Calculated properties

We ran EAM (force field) on Ni3Au5 (space group P4mm) and found that its average volume per atom is 14.8 Å3/atom. We ran MACE-MPA-0+D3(BJ) (machine-learned potential) on Ba$_2$O$_6$SnZr (space group Fm$\bar{3}$m) and found that its average volume per atom is 14.7 Å3/atom. We ran DFT (PBEsol) on Ga$_3$Hf$_5$ (space group P6$_3$/mcm) (ε$_{biax}$ = +1.2% in the (0001) plane) and found that its average volume per atom is 19.3 Å3/atom. When unstrained Ga3Hf5 (P63/mcm) is measured, the volume is 19.48 Å³/atom (diffraction). When AlCoTi$_2$ (space group R3m) is calculated with PET-OMat-S (machine-learned potential), the average volume per atom is 15.0 Å3/atom. We ran DFT-LDA on Nb$_3$Si$_4$Zr (space group Pm) (pressurized to 2 GPa) and found that its average volume per atom is 15.3 Å3/atom. We ran DFT-LDA on GaInSeTe$_2$ (space group R3m) and found that its average volume per atom is 25.9 Å3/atom. We ran DFT-LDA on BiSbSe3 (space group R3m) (-1.5% uniaxial strain along [11-20]) and found that its average volume per atom is 26.3 Å3/atom. We ran r2SCAN meta-GGA on merenskyite (palladium ditelluride) (ε$_{biax}$ = -2% in the (0001) plane) and found that its average volume per atom is 24.6 Å3/atom. Experiment gives unstrained PdTe2 (P-3m1) a volume of 23.90 Å³/atom (113 K, diffraction). We ran DFT (PBE) on Cd3Be2S5 (space group R3m) and found that its average volume per atom is 21.2 Å3/atom. When TaSiGe2 (space group P-4m2) is calculated with PET-OMat-S (machine-learned potential), the average volume per atom is 23.4 Å3/atom. We ran PET-OMAD-S (machine-learned potential) on Ge$_5$N$_8$Si (space group I$\bar{4}$) (ε$_{biax}$ = +1% in the (001) plane) and found that its average volume per atom is 11.1 Å3/atom. We ran optB88-vdW on gallium antimonide (space group I$\bar{4}$m2) and found that its average volume per atom is 25.4 Å3/atom. When Li2TiO3 (space group Immm) is calculated with BLYP, the average volume per atom is 9.0 Å3/atom. As measured, Li2TiO3 (C2/c) has a volume of 8.86 Å³/atom (diffraction). We ran DFT (PBEsol) on damiaoite (In$_2$Pt) and found that its average volume per atom is 21.4 Å3/atom. When In2Pt (Fm-3m) is measured, the volume is 21.48 Å³/atom (diffraction). When Be2C (space group Fm-3m) (-1.5% uniaxial strain along [110]) is calculated with CHGNet 0.3.0 (machine-learned potential), the average volume per atom is 6.8 Å3/atom. In experiments on unstrained Be2C (Fm-3m), the volume is 6.77 Å³/atom (diffraction). When Al$_3$AsGaP$_3$ (space group Cm) is calculated with GFN1-xTB (tight binding), the average volume per atom is 21.7 Å3/atom. We ran DFT-LDA on RbAgGeF6 (space group P3m1) (+1.6% uniaxial strain along [0001]) (remark: doubtful: it relaxed to a cell whose proportions differ from the given one's by over 8%) and found that its average volume per atom is 13.2 Å3/atom. We ran GFN1-xTB (tight binding) on GaP (space group P-6m2) and found that its average volume per atom is 19.5 Å3/atom. Experiment gives GaP (F-43m) a volume of 20.24 Å³/atom (diffraction). When cubic BaTiO3 (space group Pm-3m) is calculated with LDA+U, the average volume per atom is 12.5 Å3/atom. Measurements on BaTiO3 (Pm-3m) find a volume of 12.87 Å³/atom (diffraction). We ran DFT-LDA on cupric oxide (space group P6$_3$/mmc) (ε$_{biax}$ = +1% in the (0001) plane) (remark: doubtful: it relaxed to a cell whose proportions differ from the given one's by over 8%) and found that its average volume per atom is 11.1 Å3/atom. Measurements on unstrained CuO (C2/c) find a volume of 9.85 Å³/atom (diffraction). When CdS$_6$Zn$_5$ (space group P3m1) (ε$_{biax}$ = +1.5% in the (0001) plane) is calculated with MACE-MPA-0 (machine-learned potential), the average volume per atom is 21.6 Å3/atom. When CN$_4$Ti$_3$V$_2$ (space group R$\bar{3}$m) (+2.4% strain applied along the [11$\bar{2}$0] axis) is calculated with DFT-LDA, the average volume per atom is 9.0 Å3/atom. When PdNi2 (space group C2/c) (-1.6% biaxial strain in the (010) plane) is calculated with PET-OMat-S (machine-learned potential), the average volume per atom is 12.2 Å3/atom. When Co$_2$Si$_2$TaTi (space group Pmn2$_1$) (+0.5% strain applied along the [001] axis) is calculated with MACE-MPA-0 (machine-learned potential), the average volume per atom is 13.2 Å3/atom.